Computed values

[DFT (LDA)] GaInTeSe in Ima2, No. 46 (remark: doubtful: it includes the strain energy of another functional's geometry): E_form = -0.34 eV atom⁻¹
[DFT-PBEsol] indium gallium arsenide In3GaAs4 in Cm, No. 8 (remark: without LO-TO splitting): maximum zone-center phonon frequency (no LO-TO splitting) = 244 cm^-1
[DFT-PBEsol] RbNiCl3 in P63/mmc, +2% uniaxial strain along [0001], other dimensions held: net spin moment = 0.40 μB per atom
[rVV10] Hf2TaNbN4 in Pmm2: E_form = -1.43 eV atom⁻¹
[PBE+U] cadmium manganese oxide CdMn3O7 in R-3, No. 148: calculated Eg sampled on the k-grid (possibly larger than the full-zone gap, set to 0 when less than 0.1 eV) = 1.56 eV
[DFT-PBEsol] zirconium titanate in Cmmm, No. 65, -0.5% biaxial strain in the (001) plane: harmonic mean of the directional hole effective masses = 1.924 m₀, strain energy = 0.771 meV/atom, average in-plane stress (tensile positive) = -1.812 GPa
[DFT-PBEsol] elpasolite cesium silver indium chloride, -2% uniaxial strain along [111] (remark: without LO-TO splitting): maximum zone-center phonon frequency (no LO-TO splitting) = 279 cm^-1; vs experiment: unstrained Cs2AgInCl6 (Fm-3m): highest zone-centre phonon = 298 cm⁻¹ (powder, Raman spectroscopy)
[DFT-PBEsol] tantalum vanadium selenide TaVSe5 in I4mm, No. 107: E_form = -0.17 eV atom⁻¹
[MACE-MPA-0 (machine-learned potential)] Pd2Ni2GeSi3 in Pm: frequency of the lowest Γ-point optical mode (negative values denote imaginary frequencies) = 94.02 cm^-1
[DFT-r2SCAN] tantalum vanadium carbide Ta2VC3 in Immm, No. 71, -2.4% biaxial strain in the (001) plane: DOS within ~0.2 eV of EF = 0.401 states/eV per atom, strain energy = 27.28 meV/atom, average in-plane stress (tensile positive) = -17.71 GPa
[DFT-PBE] PbSiC2 in R3m, -2% biaxial strain in the (0001) plane: a-axis length = 3.350 Å, c-axis lattice parameter = 17.15 Å, crystallographic density Dx = 7.747 g cm⁻³, mean nearest-neighbour distance = 1.967 Å, shortest Si–neighbor distance in the first coordination shell = 1.839 Å, longest Si–X distance (X = first-shell neighbor) = 2.011 Å
[SevenNet-0 (machine-learned potential)] Mg3S2Te in P3m1, No. 156: E_form = -1.19 eV atom⁻¹